Formula, Space group, Case, lab value, Method, Remark, Result
alpha-Sn, Fd-3m, -, "zone-centre LO phonon 6 THz (α, 90 K, inelastic neutron scattering)", HSE06+D3, "the same as without the splitting, since it has no polar mode", highest phonon at Γ with LO-TO splitting 204 cm⁻¹
monoclinic SbTeI, C2/m, -, "formation enthalpy -55.9 kJ/mol (at 298 K, by electromotive force measurements)", rev-vdW-DF2, -, formation energy -0.2 eV per atom
half-Heusler GdPdBi, -, -, -, r2SCAN+D3, in its own antiferromagnetic order, net magnetic moment 0.0 μB per atom
B19 TiPt, Pmma, -, -, PBE+D3, -, formation energy -0.9 eV per atom
K3Ta2AsS11, Cc, -, -, r2SCAN0, -, lattice constant a 14.374 Å; lattice constant b 12.708 Å; lattice constant c 9.612 Å; cell angle β 99.74 degrees
ceria (CeO2), Fm-3m, -, C44 60 GPa (Brillouin scattering), SCAN, -, elastic constant C33 365 GPa; elastic constant C44 51.1 GPa; elastic constant C66 51.1 GPa
trigonal Cs3Bi2I6Cl3, P-3m1, geometry optimized at the r²SCAN+rVV10 level, optical gap 2.07 eV, CAM-B3LYP, -, calculated band gap 5.1 eV
orthorhombic Ag5SbS4, Cmc2_1, -, "band gap 1.62 eV (stephanite, powder, diffuse reflectance spectroscopy)", HSE06, -, calculated least direct gap 1.59 eV